Q: What does PET-OMat-S (machine-learned potential) give for rhombohedral Ba₃PtPd₈ [R3̄m, No. 166]?
A: The average volume per atom is 21.1 Å3/atom.

Task: estimate the GAM result for orthorhombic HfTiIr [Imma, No. 74].
Answer: average volume per atom 17.3 Å3/atom

Task: estimate the rev-vdW-DF2 result for trigonal MnSeS [P3m1, No. 156] (1 + 1 superlattice).
Answer: average volume per atom 18.5 Å3/atom

Task: estimate the PET-MAD-S 1.6 (machine-learned potential) result for orthorhombic HfV₂P [Cmcm, No. 63].
Answer: average volume per atom 14.8 Å3/atom

Task: estimate the WC result for hexagonal ZnS.
Answer: average volume per atom 19.7 Å3/atom
As measured, ZnS (P63mc) has a volume of 19.81 Å³/atom (diffraction).

Task: estimate the EAM (force field) result for Au4TiCu [C2/m] (2 + 2 superlattice) (remark: doubtful: it relaxed to a cell whose proportions differ from the given one's by over 8%).
Answer: average volume per atom 16.5 Å3/atom

Q: What does r2SCAN give for monoclinic ordered Ba₀.₂₅Sr₀.₅Ca₀.₂₅Ir [Pm, No. 6] (1 + 1 superlattice)?
A: The average volume per atom is 27.8 Å3/atom.

Q: What does r2SCAN give for monoclinic SrCaPd₂Ga [P2, No. 3] (2 + 2 superlattice)?
A: The average volume per atom is 23.0 Å3/atom.

Q: What does MACE-MPA-0 (machine-learned potential) give for tetragonal CsAuS₂ [P4/mbm, No. 127]?
A: The average volume per atom is 31.8 Å3/atom.

Task: estimate the PET-MAD-S 1.6 (machine-learned potential) result for orthorhombic VMoGe₄ [Cmmm, No. 65] (1 + 1 superlattice).
Answer: average volume per atom 14.7 Å3/atom

Q: What does PBEsol give for tetragonal CrRu₅ [P4/mmm, No. 123]?
A: The average volume per atom is 13.1 Å3/atom.

Task: estimate the HSE06 result for tetragonal ordered InSe₀.₅S₀.₅ [P4/mmm, No. 123] (3 + 3 superlattice).
Answer: average volume per atom 23.9 Å3/atom

Q: What does r2SCAN give for LaAg2In2 [I4/mmm]?
A: The average volume per atom is 24.8 Å3/atom.

Task: estimate the HSE06 result for orthorhombic ordered Sn₀.₅Ge₀.₅S₂ [P222₁, No. 17] (2 + 2 superlattice).
Answer: average volume per atom 26.9 Å3/atom

Task: estimate the HSE06 result for orthorhombic PtAuAl [Cmme, No. 67] (2 + 2 superlattice).
Answer: average volume per atom 15.5 Å3/atom

Task: estimate the HSEsol+SOC result for Ba2Mg4Au2ZnCd [P4mm] (2 + 2 superlattice).
Answer: average volume per atom 25.8 Å3/atom

Q: What does r2SCAN give for tetragonal zircon BiVO₄ [I4₁/amd, No. 141]?
A: The average volume per atom is 14.4 Å3/atom.
Measurements on it find a volume of 14.63 Å³/atom (diffraction).

Task: estimate the LDA result for TaTi [P4/mmm] (3 + 3 superlattice).
Answer: average volume per atom 16.6 Å3/atom

Q: What does HSE06 give for triclinic ordered MgSnSb₀.₅P₀.₅As [P1, No. 1] (1 + 1 superlattice)?
A: The average volume per atom is 28.4 Å3/atom.

Q: What does r2SCAN give for tetragonal Ti₄CrWGa₄ [P4/m, No. 83]?
A: The average volume per atom is 15.9 Å3/atom.

Q: What does MACE-MPA-0 (machine-learned potential) give for tetragonal Zr₂Fe [I4/mmm, No. 139]?
A: The average volume per atom is 18.3 Å3/atom.
In the lab, Zr2Fe (I4/mcm) shows a volume of 19.01 Å³/atom (diffraction).

Task: estimate the HSEsol result for monoclinic ordered AgZnIn₀.₅Ga₀.₅ [Pm, No. 6].
Answer: average volume per atom 17.4 Å3/atom

Q: What does PET-MAD-S 1.6 (machine-learned potential) give for trigonal ordered Al₀.₅Ga₀.₅N [P3m1, No. 156] (2 + 2 superlattice)?
A: The average volume per atom is 10.9 Å3/atom.

Task: estimate the PET-OMat-S (machine-learned potential) result for trigonal ordered AgAl₀.₅Ga₀.₅S₂ [P3m1, No. 156] (3 + 3 superlattice).
Answer: average volume per atom 19.1 Å3/atom